{"compound": "Fe₂CeP₂", "space_group": "No. 139", "method": "r²SCAN", "K0 [GPa]": 89}
{"compound": "LaMgSb", "space_group": "I4/mmm", "method": "r²SCAN", "mean atomic volume [Å³/atom]": 28.2}
{"compound": "MnBiO₃", "space_group": "No. 146", "method": "r2SCAN+U", "enthalpy of formation [eV per atom]": -1.68}
{"compound": "FeCsO₂", "space_group": "No. 82", "method": "r2SCAN+U", "mass per unit volume [g cm⁻³]": 4.82, "energy relative to competing phases [meV atom⁻¹]": 153}
{"compound": "Au₃Na₂Sb₂", "space_group": "No. 166", "method": "r²SCAN", "mean atomic volume [Å³/atom]": 28.5}
{"compound": "Au₃KS₂", "space_group": "No. 164", "system": "element: K", "method": "PET-MAD, harmonic (on a structure that the potential relaxed and DFT didn't)", "wavenumber of the lowest-lying q = 0 optical phonon computed with an ML potential (negative for an unstable mode) [cm^-1]": 46, "highest Γ-point phonon frequency without LO-TO splitting (machine-learning potential) [cm^-1]": 338, "lowest phonon frequency at cell-doubling wavevectors from a machine-learning potential (negative if imaginary) [cm^-1]": 12, "largest imaginary phonon frequency from a machine-learning potential (given as negative, 0 if none) [cm^-1]": 0, "phonon ω_max (MLIP) [cm^-1]": 342, "average vibrational frequency calculated with a machine-learned force field [cm^-1]": 135}
{"compound": "GdBO₃", "space_group": "No. 14", "method": "GGA-PBE", "net magnetic moment μ [μ_B/atom]": 0.00, "measured": "GdBO3 (C2/c): saturation moment per atom = 1.32 μB (powder, 2 K, magnetisation saturated in 9 T)"}
{"compound": "Sn2SbSe2I3", "space_group": "Cmc21", "method": "a learned potential, harmonic, on a structure that the potential relaxed and DFT didn't", "wavenumber of the lowest-lying q = 0 optical phonon computed with an ML potential (negative for an unstable mode) [cm^-1]": 17, "highest Γ-point phonon frequency without LO-TO splitting (machine-learning potential) [cm^-1]": 230, "lowest phonon frequency at cell-doubling wavevectors from a machine-learning potential (negative if imaginary) [cm^-1]": 12, "largest imaginary phonon frequency from a machine-learning potential (given as negative, 0 if none) [cm^-1]": 0, "phonon ω_max (MLIP) [cm^-1]": 233, "average vibrational frequency calculated with a machine-learned force field [cm^-1]": 94}
{"compound": "NbKS₂", "space_group": "No. 194", "method": "HSE", "calculated smallest valence-to-conduction band separation at the same k-point [eV]": 1.49}
{"compound": "FeIn2GaO6", "space_group": "P-6m2", "method": "r2SCAN+U", "net magnetic moment μ [μ_B/atom]": 0.00}
{"compound": "Li2La6As7", "space_group": "R-3", "method": "r²SCAN", "mass per unit volume [g cm⁻³]": 5.44, "energy relative to competing phases [meV atom⁻¹]": 100, "cohesive energy (E_coh) [eV per atom]": 4.64, "DOS at the Fermi level [per eV per atom]": 0.56}
{"compound": "MnFeAs", "space_group": "P-62m", "method": "r²SCAN", "mean atomic volume [Å³/atom]": 14.2, "measured": "volume = 13.38 Å³/atom (diffraction)"}
{"compound": "VK₂AsO₅", "space_group": "No. 6", "method": "r²SCAN", "mass per unit volume [g cm⁻³]": 2.97, "cohesive energy (E_coh) [eV per atom]": 4.74}
{"compound": "ZnNaSb", "space_group": "No. 129", "method": "r²SCAN", "mass per unit volume [g cm⁻³]": 4.81, "energy relative to competing phases [meV atom⁻¹]": 8}
{"compound": "CuAgBaS₂", "space_group": "No. 129", "method": "r²SCAN", "mass per unit volume [g cm⁻³]": 5.92, "cohesive energy (E_coh) [eV per atom]": 4.00}
{"compound": "defect chalcopyrite Ga₂HgS₄", "method": "an optimally tuned hybrid with spin-orbit coupling", "calculated E_gap [eV]": 3.02, "measured": "band gap = 2.84 eV"}